With r2SCAN+U, we obtain for Bi25TiO39 (P1) a nearest neighbours (Ti–O) of 1.82 Å and a nearest neighbours (Bi–O) of 2.07 Å. Calculations on orthorhombic manganese selenite (Pnma, no. 62) with r2SCAN+SOC yield a magnetic anisotropy constant of 0.083 MJ/m³ and a magnetic anisotropy energy of 0.032 meV per magnetic atom. With r²SCAN, we obtain for tetragonal NaTlF₄ (P4/mmm, no. 123) a nearest neighbours (Tl–F) of 2.28 Å and a nearest neighbours (Na–F) of 2.37 Å. Calculations on orthorhombic FeIn₂SbO₇ (Imma, no. 74) with r²SCAN yield a Neel temperature of 110 K and a slowest magnon speed of 5.6 km/s. With r²SCAN, we obtain for orthorhombic Zn₂PN₃ (Cmc2₁, no. 36) a shear modulus of 105 GPa, a Young's modulus of 266 GPa, a Poisson ratio of 0.27, a density of 5.40 g/cm³, a hydrostatic bulk modulus of 195 GPa and a universal anisotropy index of 0.08. Calculations on monoclinic C₆H₂BrClI₂ (P2₁, no. 4) with r2SCAN+rVV10 yield a volume of 18.7 Å³/atom. Experiment gives it a volume of 19.05 Å³/atom (173 K, diffraction). Calculations on orthorhombic NdCo₂In (Pmma, no. 51) with r²SCAN yield a mean Bader charge (Nd) of 1.34 e, a mean Bader charge (Co) of -0.36 e and a mean Bader charge (In) of -0.63 e. Calculations on orthorhombic Na₃TiF₈ (Cmcm, no. 63) with r²SCAN yield a volume of 13.3 Å³/atom. Calculations on P-gold(I) bromide with r2SCAN+rVV10 yield an elastic constant (C11) of 31.8 GPa, an elastic constant (C12) of 22.0 GPa, an elastic constant (C13) of 15.4 GPa, an elastic constant (C33) of 23.8 GPa, an elastic constant (C44) of 9.7 GPa and an elastic constant (C66) of 14.0 GPa. With r²SCAN, we obtain for monoclinic ordered Sr₀.₅Ca₀.₅N₂ (C2, no. 5) a nearest neighbours (N–N) of 1.24 Å, a nearest neighbours (Ca–N) of 2.33 Å and a nearest neighbours (Sr–N) of 2.46 Å. Calculations on C4H6BCrF5N2 (C2/c) with r2SCAN+rVV10 yield a mean field temperature of 17 K, a Curie Weiss temperature of -17 K, a magnon bandwidth of 2.3 meV and a fastest magnon speed of 1.2 km/s. With r²SCAN, we obtain for monoclinic Ti₃GaC (C2/m, no. 12) an electrons per atom (filled shells, C 2p) of 3.4 and a band centre from the Fermi level (filled shells, C 2p) of -3.47 eV. Calculations on orthorhombic Co₂Al (Cmmm, no. 65) with r²SCAN yield a net magnetic moment of 0.92 μB/atom. Calculations on Ag2CrTe4 (Imma) with r2SCAN+rVV10 yield a largest spin moment within a sphere of 2.99 μB and a best other order less best altermagnet of -44 meV per magnetic atom. Calculations on hexagonal NaTaSeS (P6₃mc, no. 186) with r²SCAN yield a quadrupole coupling size (Ta) of 623 MHz, a highest NQR line (Ta) of 134 MHz, a field gradient Vzz (Se) of -0.64 ×10²¹ V/m², a field gradient's asymmetry (Se) of 0.00, a field gradient Vzz (S) of -1.38 ×10²¹ V/m² and a field gradient's asymmetry (S) of 0.00. Calculations on Y4GaC2S (P-6m2) with r²SCAN yield a magnetisation of 0.023 T and a spin polarisation at Fermi level of -84 %. With r2SCAN+SOC, we obtain for Ba2As6O11 (P-1) a valence spin splitting of 0.00 meV, a valence spin splitting coefficient α of 0.00 eV Å, a conduction spin splitting of 0.00 meV and a conduction spin splitting coefficient α of 0.00 eV Å. Calculations on rhombohedral PdPt₃Al₄ (R3, no. 146) with r²SCAN yield a width of hyperbolic range of 0.00 eV and a mean interband ε2 from 800 to 2500 nm of 27. With r²SCAN, we obtain for monoclinic Sr₂GaRuO₆ (C2/m, no. 12) a volume of 11.9 Å³/atom. With r²SCAN, we obtain for hexagonal Sc₃Ni₇B₂ (P6₃/mmc, no. 194) a colour CIELAB (L*) of 81, a colour CIELAB (a*) of 1, a colour CIELAB (b*) of 6 and a colour CIELAB (C*) of 6. With r²SCAN, we obtain for hexagonal Hf₅CuSb₃ (P6₃/mcm, no. 193) an interband ε2 (0.5 eV) of 68, an interband ε2 (0.75 eV) of 47, an interband ε2 (1 eV) of 34, an interband ε2 (1.25 eV) of 26, an interband ε2 (1.5 eV) of 22 and an interband ε2 (2 eV) of 20. With HSE06, we obtain for orthorhombic K₄Zn₂SnSi (Amm2, no. 38) a theoretical band gap of 0.69 eV. Calculations on triclinic K₂U₃WO₁₂ (P-1, no. 2) with r2SCAN+U shifted to the HSE06 gap yield a refractive index at long wavelengths of 1.94, an electronic permittivity of 3.78, a refractive index at 589 nm of 2.00, a birefringence at long wavelengths of 0.025, a birefringence at 589 nm of 0.021 and a Abbe number of 21. Calculations on trigonal CsRuIO₆ (P312, no. 149) with r²SCAN yield a formation energy of -0.93 eV/atom. Calculations on monoclinic SrTi(PO₄)₂ (C2/c, no. 15) with r²SCAN yield a mean Bader charge (Sr) of 1.72 e, a mean Bader charge (Ti) of 2.45 e, a mean Bader charge (P) of 3.89 e and a mean Bader charge (O) of -1.49 e. Calculations on monoclinic Sr₃Ac₂UP₆ (C2/m, no. 12) with r²SCAN yield a r2SCAN gap without the coupling of 0.74 eV. Calculations on orthorhombic La₂SnBi (Cmcm, no. 63) with r2SCAN+rVV10 yield a plasma frequency of 2.01 eV, a rms Fermi velocity of 3.17 ×10⁵ m/s, a resistivity times mean free path of 43.8 ×10⁻¹⁶ Ω m², a lowest plasma frequency of 1.59 eV, a highest plasma frequency of 2.56 eV and a resistivity times mean free path along best axis of 25.6 ×10⁻¹⁶ Ω m². Calculations on tetragonal Sc₄MgPd₃ (P4/mmm, no. 123) with r²SCAN yield a unscreened plasma energy of free electrons of 4.62 eV, a lowest plasmon of 12.04 eV, a plasmonic quality −ε1/ε2 at 633 nm of 0.33, a sunlight absorbed by an opaque piece of 42 %, a daylight through a 10 nm film of 49 % and a width of hyperbolic range of 0.00 eV. With r2SCAN+U, we obtain for orthorhombic MgTi₂O₄ (Imma, no. 74) a field gradient Vzz (Mg) of -0.31 ×10²¹ V/m², a field gradient's asymmetry (Mg) of 0.85, a quadrupole coupling size (Mg) of 1.47 MHz and a highest NQR line (Mg) of 0.400 MHz. With r²SCAN, we obtain for rhombohedral BaSr₂TeO₆ (R-3, no. 148) an electrons per atom (filled shells, O 2p) of 5.2 and a band centre from the valence band top (filled shells, O 2p) of -1.70 eV. Calculations on trigonal K₂IrCuH₆ (P-3m1, no. 164) with HSE06 yield a theoretical band gap of 3.15 eV. With r²SCAN, we obtain for tetragonal LaIn₂Ge (P4/mmm, no. 123) a field gradient Vzz (La) of 6.44 ×10²¹ V/m², a field gradient's asymmetry (La) of 0.00, a quadrupole coupling size (La) of 32.1 MHz, a highest NQR line (La) of 6.87 MHz, a field gradient Vzz (In) of 7.95 ×10²¹ V/m² and a field gradient's asymmetry (In) of 0.91.